tetragonal AlCa2O6Ta (P4/mmm, No. 123); PBE; K0 176 GPa
SrCd3F8 (Pm-3m), at 4 GPa; PET-OMat-S (machine-learned potential); V/N 13.9 A^3/atom
trigonal MgS2SeZn2 (P3m1, No. 156); PBEsol; V/N 21.4 A^3/atom
tetragonal GeO8SiZn4 (I-4, No. 82); PBEsol+D3; computed lowest direct bandgap 2.306 eV
NaSH (Pbcm); SevenNet-l3i5 (machine-learned potential); formation enthalpy -0.68 eV atom⁻¹ [observed: NaSH (II, R-3m): formation enthalpy = -56.5 kcal/mol]
ferroelectric lithium niobate (R3c, No. 161), P = 3 GPa; PBE (remark: without LO-TO splitting); maximum zone-center phonon frequency (no LO-TO splitting) 865 1/cm [observed: LiNbO3 (R-3) at ambient pressure: highest zone-centre phonon = 738 cm⁻¹ (powder, Raman scattering)]
rutile tin dioxide (P42/mnm, No. 136), ε_[100] = -1.5%, uniaxial; SevenNet-l3i5 (machine-learned potential); V/N 12.6 A^3/atom [observed: unstrained SnO2 (P42/mnm): volume = 11.92 Å³/atom (diffraction)]
zinc chloride (ZnCl2), nanosheet; r2SCAN+rVV10; E_vac − E_CBM 2.82 eV
orthorhombic S3SeSn2 (Imm2, No. 44), (001) biaxial strain, ε∥ = +1.5%, ε⊥ = 0; PET-OMat-S (machine-learned potential); E_strain 2.793 meV/atom; mean in-plane stress σ∥ (positive = tensile) 1.131 GPa
tetragonal NiSnTe4Tl2 (I-42m, No. 121); r2SCAN (remark: doubtful: it relaxed to a cell whose proportions differ from the given one's by over 8%); magnetization M 0.25 μ_B/atom
Bi2Mn2O3Se2 (I4/mmm), +3% uniaxial strain along [100]; HSE06 (remark: not the ground state); magnetization M 1.11 μ_B/atom
hexagonal C2NbTa (P-6m2, No. 187); PET-OMat-S (machine-learned potential); K0 228 GPa
tetragonal Ba3CaN2O (P4/mmm, No. 123); PBE; formation enthalpy -0.92 eV atom⁻¹
Na3PAs2Br2 (Fmm2); PBEsol; formation enthalpy -0.62 eV atom⁻¹
ZnGa2 (P4/mmm); PET-MAD-S 1.6 (machine-learned potential); V/N 17.1 A^3/atom
WC-type niobium nitride, (11-20) biaxial strain, ε∥ = +1.5%, ε⊥ = 0; revPBE+SOC; electronic DOS in a window of about ±0.2 eV centered on the Fermi energy 0.102 states/eV per atom